Calculated properties

crystal & space group & theory & remark & result & lab value \\
\hline
MnFeGe₃ & No. 156 & DFT (PBE) & - & mass density 7.33 g/cm³; formation energy ΔEcp relative to the most competing phases 130 meV atom⁻¹; E_coh 3.98 eV per atom; DOS at EF 0.71 per eV per atom & - \\
MnPtF₆ & No. 225 & r²SCAN+U & - & maximum atomic magnetic moment μ_max 4.12 μ_B; saturation magnetization 0.00 T; lowest energy among non-FM spin configurations, referenced to FM -21 meV per magnetic atom & - \\
Tl₃NbS₄ & No. 217 & HSEsol & - & formation enthalpy -0.69 eV per atom & - \\
K₃Hg₁₁ & No. 71 & DFT (r2SCAN) & - & atomic volume 29.5 Å³/atom & volume = 27.21 Å³/atom (diffraction) \\
TiCrAs & No. 189 & r²SCAN+rVV10 & - & maximum atomic magnetic moment μ_max 2.47 μ_B; saturation magnetization 0.54 T; spin polarization ratio at the Fermi energy (absolute value) 42 %; lowest energy among non-FM spin configurations, referenced to FM 43.3 meV per magnetic atom & - \\
CaAlSiF & No. 129 & hybrid DFT (HSE06) & - & computed lowest direct bandgap 0.14 eV & - \\
manganous oxide (MnO) & No. 12 & DFT (r2SCAN) & - & atomic volume 12.4 Å³/atom & MnO (Fm-3m): volume = 10.97 Å³/atom (diffraction) \\
LaFe₄Al₈ & No. 139 & DFT (r2SCAN) & - & mass density 4.83 g/cm³; formation energy ΔEcp relative to the most competing phases -19 meV atom⁻¹; E_coh 4.28 eV per atom; DOS at EF 0.49 per eV per atom & - \\
Pr2BeSiB6 & Amm2 & DFT (PBE) & 4f moments left out & net spin moment 0.00 μ_B/atom & - \\
NaBO2 & P21/c & r²SCAN+rVV10 & - & net spin moment 0.00 μ_B/atom & - \\
Li₂EuSiS₄ & No. 121 & DFT (r2SCAN) & the magnetic order is undecided & maximum atomic magnetic moment μ_max 6.88 μ_B; saturation magnetization 0.51 T; lowest energy among non-FM spin configurations, referenced to FM 0.0 meV per magnetic atom & - \\
NaAsSe₂ & No. 9 & r²SCAN+rVV10 & - & formation enthalpy -0.64 eV per atom & - \\
ScRh₄Zn₃ & No. 229 & DFT (r2SCAN) & - & formation enthalpy -0.64 eV per atom & - \\
Pb(AsF₆)F & No. 12 & r²SCAN+rVV10 & - & formation enthalpy -2.41 eV per atom & - \\
Cs₂Ag₃ZrF₁₂ & No. 166 & DFT (r2SCAN) & - & formation enthalpy -2.48 eV per atom & - \\
LiCON & Pca21 & hybrid DFT (HSE06) & - & computed energy band gap 7.91 eV & - \\
ErWB₂ & No. 62 & DFT (PBE) & - & bulk modulus B0 195 GPa & - \\
CrP2O6 & I4122 & DFT (PBE) & - & computed energy band gap 1.66 eV & - \\
Ni2CoTeO6 & R3 & DFT (r2SCAN) & - & atomic volume 10.4 Å³/atom & - \\
Li7Sn2 & Imma & DFT (r2SCAN) & - & atomic volume 18.2 Å³/atom & Li7Sn2 (Cmmm): volume = 17.84 Å³/atom (diffraction) \\
Y₅CoB & No. 129 & DFT (r2SCAN) & - & maximum atomic magnetic moment μ_max 0.48 μ_B; saturation magnetization 0.00 T; spin polarization ratio at the Fermi energy (absolute value) 0.0 % & - \\
YbMgGe & No. 189 & DFT (r2SCAN) & - & atomic volume 22.1 Å³/atom & - \\
Cs₂NaLaP₂ & No. 11 & DFT (r2SCAN) & - & atomic volume 35.9 Å³/atom & - \\
MnGaIr2O5F3 & Pmn21 & DFT (r2SCAN) & - & shear elastic modulus 67 GPa; elastic modulus (E) 177 GPa & - \\